Calculated properties

Compound & Symmetry & System & Theory & Remark & Result & experimental value \\
\hline
Sr₃Sc₂O₅Se & P4/mmm & - & DFT (r2SCAN) & doubtful: two programs disagree under PBEsol & birefringence (extraordinary less ordinary index) -0.005 & - \\
RbPbIrH₆ & P3m1 & - & PBEsol+SOC & - & mean electron effective mass 1.29 electron masses & - \\
Ba₂IrO₃ & Immm & - & hybrid DFT (HSE06) & - & density of states within about 0.2 eV of the Fermi level 0.232 states/eV per atom & - \\
IrAl₇ & Cmmm & - & r2SCAN+rVV10 & - & density of states within about 0.2 eV of the Fermi level 0.308 states/eV per atom & - \\
CaMg₂Pt₃ & P4/mmm & constrained to the CaMg₂Au₃ lattice & DFT (r2SCAN) & - & lowest optical phonon at the zone centre (negative if imaginary) 51.70 cm⁻¹ & - \\
SrO (strontium oxide) & P6₃/mmc & - & DFT (r2SCAN) & - & density 4.236 g/cm³; mean distance to the nearest neighbour 2.465 Å; lattice constant a 4.270 Å; lattice constant c 5.144 Å; shortest distance from Sr to another atom 2.465 Å & SrO (cubic, Fm-3m): density = 5.1 g/cm³ (298 K) \\
CuCrO₂ (cuprous chromite) & Cmcm & uniaxial [100] strain of +1.5% & DFT-PBEsol & - & net magnetic moment 0.00 μB per atom & - \\
Ta₂VAlN₂ & P4/nmm & - & OFR2 & - & density of states within about 0.4 eV of the Fermi level 0.405 states/eV per atom & - \\
Cd₂Pt₃Si & R3̄m & - & DFT-PBEsol & - & lowest optical phonon at the zone centre (negative if imaginary) -57.14 cm⁻¹ & - \\
In₂SnGeS₄ & P2/m & - & hybrid DFT (HSE06) & - & computed band gap 0.00 eV & - \\
HfMoSe₃Te & P3m1 & - & MN12-SX & - & computed band gap 0.00 eV & - \\
AlSiCN & P3m1 & +3% biaxial strain in the (11-20) plane, other dimensions held & PBEsol+D3(BJ) & - & computed band gap 2.95 eV & - \\
Pt₄Ge₄TeS₃ & R3 & - & PET-MAD-S 1.6 (machine-learned potential) & - & volume 18.2 Å³ per atom & - \\
AuCu₃ & P6₃/mmc & - & hybrid DFT (HSE06) & - & density of states within about 0.2 eV of the Fermi level 0.248 states/eV per atom & - \\
BaSrZr₂O₆ & Imm2 & - & hybrid DFT (HSE06) & - & computed band gap 5.04 eV & - \\
Pt₅Sn & P1̄ & - & DFT (r2SCAN) & - & lattice constant a 4.048 Å; lattice constant b 4.821 Å; lattice constant c 5.645 Å; density 18.96 g/cm³; mean distance to the nearest neighbour 2.795 Å; mean distance from Sn to its 12 nearest neighbours 2.831 Å & - \\
La₆IrO₁₂ & R3̄ & uniaxial [0001] strain of +1.6% & r2SCAN+D3(BJ)-ATM & - & net magnetic moment 0.16 μB per atom & - \\
Ca2ScSe3 & C2/m & - & DFT (r2SCAN) & - & volume 23.8 Å³ per atom & - \\
CaAg₂SeTe & P3m1 & - & hybrid DFT (HSE06) & - & density 6.014 g/cm³; mean distance to the nearest neighbour 2.838 Å; lattice constant a 4.487 Å; lattice constant c 7.323 Å; mean distance from the Ca site to its 12 nearest neighbours 3.465 Å & - \\
MgSe2 & R-3m & +1.2% biaxial strain in the (0001) plane & DFT (r2SCAN) & without LO-TO splitting & highest zone-center phonon frequency 284 cm⁻¹ & - \\
Hf₅Pd₃ & P4/mmm & constrained to the Hf₅Ni₃ lattice & DFT (r2SCAN) & - & lowest optical phonon at the zone centre (negative if imaginary) 50.96 cm⁻¹ & - \\
AgMnO₂ & C2/m & (100) plane strained biaxially by +2% & HISS & not the ground state; doubtful & computed band gap 2.76 eV & unstrained AgMnO2 (C2/m): band gap = 1.43 eV (powder, indirect optical transition) \\
wurtzite gallium nitride & P6₃mc & - & AFQMC & - & cohesive energy 4.608 eV/atom & cohesive energy = 4.53 eV per atom (wurtzite) \\
Cd₂Zn₃Te₅ & R3m & - & DFT (r2SCAN) & - & volume 31.2 Å³ per atom & - \\